Simulation summary

According to PBE+U, BaCr4O9 (P-6c2) has a total magnetic moment per atom of 0.57 Bohr magnetons per atom.
According to r2SCAN+rVV10, monoclinic Cr1 Mo2 N6 W3 (C2/m) has a total magnetic moment per atom of 0.20 Bohr magnetons per atom.
At the PBE+rVV10L level, a free-standing 2D crystal of Mo1 S6 Ti1 Zr1 shows a total magnetic moment per atom of 0.16 Bohr magnetons per atom.
At the PBE level, SmZnSi (P4/nmm) (-3% uniaxial strain along [100]) shows a total magnetic moment per atom of 2.01 Bohr magnetons per atom.
At the PBEsol level, a sheet of VCl3 (+4.5% biaxial strain in its plane) shows a total magnetic moment per atom of 0.50 Bohr magnetons per atom.
At the r²SCAN level, cubic Al1 Co1 Ni1 Ru1 (F-43m) shows a total magnetic moment per atom of 0.70 Bohr magnetons per atom.
At the revTPSS level, orthorhombic Co1 Fe1 Ni1 (Imm2) (ε_[010] = +3%, uniaxial) shows a total magnetic moment per atom of 1.60 Bohr magnetons per atom. Experimentally, unstrained Fe0.3333Co0.3333Ni0.3333 (alloy, Fm-3m) has a saturation moment per atom of 1.7 μB (5 K, SQUID magnetometry).
According to PBEsol, tetragonal C1 Ge2 Mn2 Y1 (P4/mmm) has a total magnetic moment per atom of 0.20 Bohr magnetons per atom.
At the LDA+U level, orthorhombic Cu3 Mg1 O4 (Amm2) shows a total magnetic moment per atom of 0.37 Bohr magnetons per atom.
According to r²SCAN, rhombohedral Hf1 Mn2 O6 Ti1 (R3) (biaxial ε_∥ = +1%, (0001) plane) has a total magnetic moment per atom of 0.00 Bohr magnetons per atom.
At the r²SCAN level, rhombohedral Mg1 Mn3 Na2 O8 (R-3m) shows a total magnetic moment per atom of 0.64 Bohr magnetons per atom.
According to WC, monoclinic Au3 Fe1 (C2/m) has a total magnetic moment per atom of 0.76 Bohr magnetons per atom. Experimentally, Au3 Fe1 (alloy, Fm-3m) has a saturation moment per atom of 0.725 μB.
At the AM05 level, LiPbTiH6 (I-4m2) shows a total magnetic moment per atom of 0.05 Bohr magnetons per atom.
At the PBE level, tetragonal Cd1 Co1 O2 (P-4m2) (ε_[110] = -1%, uniaxial) shows a total magnetic moment per atom of 0.00 Bohr magnetons per atom.
At the HSE06 level, H4CoO2BrCl (Cm) (spins alternating (110) planes) shows a total magnetic moment per atom of 0.00 Bohr magnetons per atom.
At the LDA level, MgMn3S4 (P-4m2) shows a total magnetic moment per atom of 0.00 Bohr magnetons per atom.
At the PBE level, orthorhombic Fe1 Ni1 Pt2 (Pmmm) shows a total magnetic moment per atom of 1.09 Bohr magnetons per atom.
According to PBEsol, tetragonal Al2 Co1 Ir1 (P4/mmm) (ε_[110] = +1%, uniaxial) has a total magnetic moment per atom of 0.05 Bohr magnetons per atom.
According to r²SCAN, CrTaO3F2 (Cmcm) has a total magnetic moment per atom of 0.43 Bohr magnetons per atom.
At the PBE level, Mo4GaSe8 (F-43m) (remark: doubtful: the smearing may have much effect on the result) shows a total magnetic moment per atom of 0.09 Bohr magnetons per atom.
At the PBEsol+U level, rutile NiF₂ (uniaxial strain ∥ [110]: +1.6%, transverse dimensions constant) shows a total magnetic moment per atom of 0.00 Bohr magnetons per atom.
At the PBE level, orthorhombic Fe1 Mn7 Ni8 (Fmmm) (ε_[100] = +1%, uniaxial) shows a total magnetic moment per atom of 2.15 Bohr magnetons per atom.
At the LDA level, cubic Gd1 Ru2 (Fd-3m) shows a total magnetic moment per atom of 2.26 Bohr magnetons per atom. In the lab, Gd1 Ru2 (MgZn2 type, P63/mmc) shows a saturation moment per atom of 2.1 μB (0 K).
At the r²SCAN level, orthorhombic F7 Na1 Ni2 Sr1 (Imma) shows a total magnetic moment per atom of 0.00 Bohr magnetons per atom.
At the PBE+U level, orthorhombic F4 Li2 Ni1 (Imma) shows a total magnetic moment per atom of 0.29 Bohr magnetons per atom.
At the LDA level, monoclinic O8 Ti1 V3 (Cm) (biaxial ε_∥ = -2.4%, (001) plane) shows a total magnetic moment per atom of 0.25 Bohr magnetons per atom.
According to TPSS, rhombohedral Mn1 O8 Sr3 V1 (R3m) (biaxial ε_∥ = +3%, (0001) plane) has a total magnetic moment per atom of 0.15 Bohr magnetons per atom.
At the PBEsol level, monoclinic Nb1 O4 V1 (P2₁) (ε_[100] = +1%, uniaxial) shows a total magnetic moment per atom of 0.33 Bohr magnetons per atom.
At the PBE level, cubic Fe4 Sr1 Zr1 (F-43m) (at 8 GPa) (remark: doubtful) shows a total magnetic moment per atom of 1.12 Bohr magnetons per atom.
According to PBE+U, cubic Cd1 Cr7 O12 (Im-3) has a total magnetic moment per atom of 1.00 Bohr magnetons per atom.
According to RPBE, hexagonal Laves phase NbFe₂ (biaxial ε_∥ = +1%, (0001) plane) has a total magnetic moment per atom of 0.98 Bohr magnetons per atom.
At the PBEsol level, O3-NaVS2 (R-3m) (on the lattice of NaCrS2) shows a total magnetic moment per atom of 0.50 Bohr magnetons per atom.